Simulation summary

1. hexagonal neodymium phosphate: PBEsol atomic volume 15 A^3/atom; vs expt.: NdPO4 (P21/c): volume 12.14 Å³/atom (diffraction)
2. BaMg2Bi2 [P-3m1], +1.2% uniaxial strain along [0001]: LDA atomic volume 33 A^3/atom; vs expt.: unstrained BaMg2Bi2 (P-3m1): volume 33.63 Å³/atom (diffraction)
3. cubic CuNi₂W [Fm-3m, No. 225]: PBE atomic volume 12 A^3/atom
4. hexagonal CoPd [P-6m2, No. 187], uniaxially strained by +1.2% along [11-20]: MEAM (force field) atomic volume 13 A^3/atom
5. TaC [P63/mmc], started as wurtzite: PBE atomic volume 13 A^3/atom; vs expt.: TaC (Fm-3m): volume 11.04 Å³/atom (diffraction)
6. CaAuAs [P63/mmc], +2% biaxial strain in the (10-10) plane: PET-OMat-S (machine-learned potential) atomic volume 24 A^3/atom
7. rhombohedral GeI₃Tl [R3m, No. 160]: PBEsol atomic volume 40 A^3/atom
8. tetragonal Ge₂N₄Si [I-42d, No. 122]: PBEsol atomic volume 11 A^3/atom